Simulation summary

We ran DFT (r2SCAN) on mattagamite (CoTe2) and found that its mean atomic volume is 22.4 Å³ per atom. Experimentally, it has a volume of 21.60 Å³/atom (diffraction).

We ran r²SCAN+U on AgVTeO5 [P21/c] and found that its calculated density is 5.46 g/cm^3 and its energy relative to competing phases is -1 meV atom⁻¹.

When ZrSnTe4 [Cmc21] is calculated with hybrid DFT (HSE06), the theoretical band-gap energy is 0.73 eV.

When spinel MnFe2O4 [Fd-3m, #227] is calculated with r²SCAN+U, the enthalpy of formation is -1.83 eV/atom. Measurements on it find a formation enthalpy of -1229 kJ/mol (298 K).

When monoclinic As4 Co1 Fe1 (010) [P2/m, #10] is calculated with DFT (r2SCAN), the vacuum work function is 4.72 eV.

We ran r²SCAN+rVV10 on tetragonal Cu1 Hg1 Te2 (100) [I-42d, #122] and found that its surface energy σ is 0.46 J/m2.

We ran DFT (r2SCAN) on tetragonal Fe5 Sn7 (112) [I4mm, #107] and found that its surface energy σ is 0.78 J/m2.

When verneite (Na2Ca3Al2F14) is calculated with hybrid DFT (HSE06), the theoretical band-gap energy is 9.60 eV.

We ran DFT (r2SCAN) on cubic Ga1 Li2 Pt1 (210) [F-43m, #216] and found that its vacuum work function is 3.45 eV.

When monoclinic Ca1 O6 Ru1 Sr1 Y1 (11-3) [Pc, #7] is calculated with DFT (r2SCAN), the surface energy σ is 1.31 J/m2.

We ran r²SCAN+rVV10 on trigonal Bi1 In3 Te2 [P-3m1, #164] and found that its theoretical band-gap energy is 0.00 eV.

When cubic ZnTe (no spin) is calculated with DFT (r2SCAN), the mean atomic volume is 28.6 Å³ per atom. When ZnTe (F-43m) is measured, the volume is 28.22 Å³/atom (diffraction).

When orthorhombic Co1 Ga4 Th1 [Cmcm, #63] is calculated with DFT (r2SCAN), the bulk modulus B0 is 109 GPa.

We ran hybrid DFT (HSE06) on anti-Ruddlesden-Popper Sr4P2O [I4/mmm] and found that its theoretical band-gap energy is 1.93 eV.

When tetragonal Ag1 Al1 Sn1 Te4 [I-4, #82] is calculated with DFT (r2SCAN), the bulk modulus B0 is 27 GPa.

We ran r²SCAN+rVV10 on monoclinic Ag2 Hg1 S2 Se2 Sn1 [C2, #5] and found that its bulk modulus B0 is 42 GPa.

When rhombohedral Ge2 Mn3 [R-3m, #166] is calculated with DFT (r2SCAN), the enthalpy of formation is -0.12 eV/atom.

When Cs2In2As2O [C2/m] is calculated with r²SCAN+rVV10, the G-modulus is 19 GPa and the modulus of elasticity in tension is 47 GPa.

We ran derived from diffusion Monte Carlo on cohesion (with LDA's fixed nodes) and from the RPA on formation and cohesion (on r²SCAN's orbitals) on PbFCl-type SrClF and found that its RPA underbinding in the cohesive energy is 0.23 eV/atom.

When monoclinic Ir2 Si1 Y2 (101) [C2/c, #15] is calculated with DFT (r2SCAN), the surface energy σ is 1.43 J/m2.

We ran DFT (r2SCAN) on monoclinic Pd1 Rh1 Sb1 [P21/m, #11] (no spin) and found that its enthalpy of formation is -0.46 eV/atom.

When monoclinic Ir1 La4 O7 [C2/m, #12] is calculated with DFT (r2SCAN), the calculated density is 7.66 g/cm^3, the energy relative to competing phases is 60 meV atom⁻¹, the cohesive energy (E_coh) is 6.71 eV/atom and the DOS(EF) is 0.17 per eV per atom.

We ran spin-polarised G0W0 from HSE06 on Al2VO5 [C2/c] (start: HSE06) and found that its energy of the lowest unoccupied d state relative to the CBM (G0W0 on HSE06) is 0.00 eV.

When tetragonal Ba1 La2 O7 Sc2 [P42/mnm, #136] is calculated with hybrid DFT (HSE06), the E (HSE06) is 188 GPa, the shear modulus (HSE06) is 74 GPa and the bulk modulus is 141.5 GPa.